DFT results

HSE06 predicts that cesium selenocyanate (#129) has a computed bandgap of 4.67 eV. HSE06 predicts that Ca4SnS5 (I4/mmm) has a computed bandgap of 0.77 eV. r2SCAN gives B2 Mn3 U1 (#191) a computed bandgap of 0.00 eV. HSE06 predicts that N12 Na2 Zn1 (#121) has a computed bandgap of 5.20 eV. r2SCAN+rVV10 gives HgNiBr4 (R-3m) a computed bandgap of 1.87 eV. r2SCAN gives NaSrCu2P2 (P-3m1) a computed bandgap of 0.00 eV. DD-r2SCANH with spin-orbit coupling gives Ba2InNbO6 (Fm-3m) a computed bandgap of 5.94 eV. HSE06 predicts that Ag2 I4 Pd1 (#64) has a computed bandgap of 1.15 eV. r2SCAN gives PbF4 (I4/mmm) a computed bandgap of 2.72 eV. HSE06 predicts that TlFeO2 (I-42d) has a computed bandgap of 3.21 eV. r2SCAN predicts that chalcopyrite silver aluminum sulfide has a computed bandgap of 2.51 eV. When AgAlS2 (I-42d) is measured, the band gap is 3.19 eV (single crystal, 300 K, thermoreflectance). r2SCAN predicts that potassium germanide (#63) has a computed bandgap of 0.00 eV.